With HSE, we obtain for a (101̄1) slab of Nb₃W₂Mo₂ in R3̄m (film 7.7 angstroms in thickness) a computed Eg of 0.00 eV.
With r²SCAN, we obtain for a (101̄0) slab of Y₂RuIn₃ in P6₃/mmc (film 10.0 angstroms in thickness) a computed Eg of 0.00 eV.
With HSEsol, we obtain for GaSiO₃ in P3̄1m a computed Eg of 5.33 eV.
With v2-sregTM, we obtain for the (100) surface of TiCoGeSi in Pmn21 (5.7 Å film) a computed Eg of 0.00 eV.
With DFT-LDA, we obtain for V₆CoPd in Pm3̄ a computed Eg of 0.00 eV.
Calculations on Sc₂Zr₃Ti₃P₄ in Pmm2 with HSE yield a computed Eg of 0.00 eV.
With HSE, we obtain for a (0001) slab of Bi₂S₃ in R3̄c (film 12.4 angstroms in thickness) a computed Eg of 1.93 eV. In the lab, bulk Bi2S3 (Pnma) shows a band gap of 1.3 eV (direct).
Calculations on a (001) slab of monoclinic CsSnCl₃ in P2₁/c (film 7.7 angstroms in thickness) with r²SCAN yield a computed Eg of 3.24 eV. In experiments on CsSnCl3 (P21/c), the optical gap is 3.33 eV (at room temperature, by UV-visible absorption spectroscopy, on a powder).
Calculations on a (001) slab of RbAuBr₄ in P2₁/c (film 13.1 angstroms in thickness) with HSE yield a computed Eg of 2.47 eV.
Calculations on Ga3Al2AsNP3 in C2221 with HSE yield a computed Eg of 1.91 eV.
With HISS, we obtain for the (010) surface of Hf2N2O in P21/m (6.8 Å film) a computed Eg of 3.56 eV.
Calculations on the (11-20) surface of Pb2CdSnTe4 in R3m (6.7 Å film) with GGA-PBEsol yield a computed Eg of 0.28 eV.
Calculations on a sheet of Cu₂HfSe₃ in P2₁/m (2-layer stack) with DFT-LDA yield a computed Eg of 0.33 eV.
Calculations on a sheet of SnPtSSe3 in Cm (1 layer) with HSE06+D3 yield a computed Eg of 1.70 eV.
With HISS, we obtain for ZrICl in C2/m a computed Eg of 1.21 eV.
With HSE, we obtain for the (11-20) surface of Ag3Cu in P-6m2 (8.4 Å film) a computed Eg of 0.00 eV.
Calculations on a (010) slab of Ca₂ZrSnS₆ in P2₁/c (film 3.5 angstroms in thickness) with PBE0@PBE yield a computed Eg of 2.82 eV.
Calculations on a (100) slab of Au₂Zn₂In in P4/mbm (film 3.9 angstroms in thickness) with HISS+SOC yield a computed Eg of 0.00 eV.
With HSE, we obtain for SrIrZn2 in P63/mmc a computed Eg of 0.00 eV.
Calculations on a (110) slab of BaCaAu₂ in Fm3̄m (film 10.7 angstroms in thickness) with r²SCAN yield a computed Eg of 0.00 eV.
Calculations on a (112̄0) slab of AgCu₃Ni₂Sn₂ in R3̄m (film 4.3 angstroms in thickness) with r²SCAN yield a computed Eg of 0.00 eV.
With HISS, we obtain for the (11-20) surface of Ca3La2 in R-3m (3.7 Å film) a computed Eg of 0.00 eV.
With HSE, we obtain for the (11-20) surface of CuSe2 in P63/mmc (9.5 Å film) a computed Eg of 0.00 eV. Measurements on bulk CuSe2 (phase not stated) find a band gap of 0 eV (a metal, no gap).
With GGA-PBEsol, we obtain for a (001) slab of RbO₃ in P2₁/c (film 7.4 angstroms in thickness) a computed Eg of 0.73 eV.